Computed values

Within PBE+U, EuCd4Zn (space group P-62m) is found to have a max. atomic spin moment m_s of 6.750 μB. Within PBE+D3(BJ), HfSe2 (space group P63/mmc) is found to have an average volume per atom of 24.2 Å^3/atom. Within LDA, ZrS (space group P4/nmm, tetragonal) (biaxial ε_∥ = -2.25%, (001) plane) is found to have a density of states within about 0.2 eV of the Fermi energy of 0.650 states/eV per atom. Within GGA-PBEsol, HfSn2SiO8 (space group P2/m) is found to have an average distance from the Sn site to its 6 nearest neighbors of 2.060 Å. When CaF2 (Fm-3m) at ambient pressure is measured, the smallest direct gap is 12.1 eV (far-UV reflectance). Within GW (G0W0@PBE), fluorite CaF2 (P = 2.5 GPa) is found to have a theoretical minimum direct energy gap of 11.21 eV. Within r²SCAN, Ba2HfPbO6 (space group P4/mmm, tetragonal) is found to have a CBM effective mass of 0.21 m0. Within PET-MAD-S 1.6 (machine-learned potential), cubic TaC (under uniaxial strain of -1% in the [111] direction) is found to have a strain energy E_s of 0.827 meV atom⁻¹ and a uniaxial stress (tension positive) of -2.336 GPa. TiGeSi2O8 (space group Immm, orthorhombic) (biaxial ε_∥ = -2%, (100) plane) was studied in MACE-MPA-0 (machine-learned potential), where its strain energy E_s equals 10.17 meV atom⁻¹ and its ⟨σ_∥⟩ (tension positive) equals -9.280 GPa. Within GGA-PBEsol, ordered Sn0.25Si0.75 (space group R3, rhombohedral) (fixed GeSi3 cell) is found to have a ⟨d_NN⟩ of 2.331 Å and an average distance from the Sn site to its 4 nearest neighbors of 2.514 Å. Within RPBE, BeZnSeTe (space group P3m1, trigonal) (biaxial ε_∥ = -1.5%, (0001) plane) is found to have a hole effective mass (harmonic mean over directions) of 0.305 m0. W3ReO12 (space group P4/mmm, tetragonal) was studied in GGA-PBE, where its enthalpy of formation equals -2.04 eV atom⁻¹. Within revPBE, GaAlBN3 (space group P3m1, trigonal) is found to have a theoretical VBM–CBM gap of 3.01 eV. ZrSe2 (space group P-3m1, trigonal) was studied in PET-OMAD-S+D3(BJ) (machine-learned potential), where its C44 equals 26.62 GPa and its Voigt-Reuss-Hill Poisson ratio ν_VRH equals 0.206. Within RPBE, a sheet of Ni2PClBr2 (+3% uniaxial strain in its plane, at right angles to a shortest lattice vector) (remark: doubtful) is found to have a strain energy E_s of 3.128 meV atom⁻¹. Within r2SCAN+D3(BJ), TaMo3S5Se3 (space group P3m1, trigonal) (biaxially strained by +3% in the (0001) plane, cell otherwise fixed) is found to have a strain energy E_s of 26.21 meV atom⁻¹ and a ⟨σ_∥⟩ (tension positive) of 7.085 GPa. Within PBE+U, GdPt3B (space group P6/mmm) is found to have an average volume per atom of 16.3 Å^3/atom. SrAl2ZrO6 (space group Imm2, orthorhombic) was studied in MACE-MPA-0 (machine-learned potential), where its enthalpy of formation equals -3.17 eV atom⁻¹. Ag2TaNbO6 (space group R3) was studied in GGA-PBE, where its enthalpy of formation equals -1.91 eV atom⁻¹. SnP3 (space group R-3m, rhombohedral) was studied in r²SCAN, where its lowest optical phonon frequency at Γ (imaginary shown as negative) equals 77.28 1/cm. BiSbSe2Te (space group P2/m, monoclinic) was studied in LDA, where its average volume per atom equals 28.8 Å^3/atom. Cu2ScGaO4 (space group P-3m1, trigonal) was studied in r²SCAN, where its average volume per atom equals 11.9 Å^3/atom. When Fe (Fm-3m) is measured, the volume is 11.58 Å³/atom (diffraction). Within GGA-PBEsol, Fe (space group Fm-3m) is found to have an average volume per atom of 9.9 Å^3/atom. GaTaO4 (space group P1, triclinic) was studied in GGA-PBEsol (remark: doubtful: it includes the strain energy of another functional's geometry), where its enthalpy of formation equals -2.29 eV atom⁻¹. α-LiAlO2 (space group R-3m, rhombohedral) was studied in GGA-PBE, where its theoretical minimum direct energy gap equals 6.303 eV. Ta2Nb2WB5 (space group R-3m, rhombohedral) was studied in GGA-PBEsol, where its ρ equals 11.17 g/cm³, its ⟨d_NN⟩ equals 2.264 Å, its length of lattice vector a equals 3.205 Å, its c equals 39.37 Å and its average distance from the B site to its 6 nearest neighbors equals 2.269 Å. GaAlO3 (space group Pm-3m) was studied in GGA-PBEsol, where its density of states within about 0.2 eV of the Fermi energy equals 0.421 states/eV per atom. Within PET-MAD-S 1.6 (machine-learned potential), Ca2F3Cl (space group R3m, rhombohedral) (P = 4 GPa) is found to have an average volume per atom of 15.7 Å^3/atom. CaCo4O8 (space group R-3m, rhombohedral) (under uniaxial strain of +1% in the [0001] direction) was studied in GGA-PBE (remark: doubtful), where its density of states within about 0.4 eV of the Fermi energy equals 0.559 states/eV per atom. Within rVV10, GeBi2Sb2Se7 (space group P3m1) (-1% biaxial strain in the (0001) plane) is found to have a length of lattice vector a of 4.118 Å, a c of 22.77 Å, a ρ of 6.390 g/cm³, a ⟨d_NN⟩ of 2.885 Å, a smallest first-neighbour distance of antimony of 2.845 Å and a distance from Sb to its farthest first-shell neighbor of 3.065 Å. As measured, HgIn2S4 (Fd-3m) has a band gap of 2.0 eV (spinel). spinel HgIn2S4 was studied in HSE, where its theoretical VBM–CBM gap equals 1.53 eV. In experiments on SiO2 (P213), the volume is 15.29 Å³/atom (diffraction). Within LDA, SiO2 (space group P2_13, cubic) is found to have an average volume per atom of 12.7 Å^3/atom. WV3Se7Te (space group P3m1) (on the lattice of WMo3Se7Te) was studied in PBE+D3(BJ), where its density of states within about 0.4 eV of the Fermi energy equals 0.401 states/eV per atom, its spin polarization ratio near the Fermi energy equals -21.76 % and its max. atomic spin moment m_s equals 0.886 μB.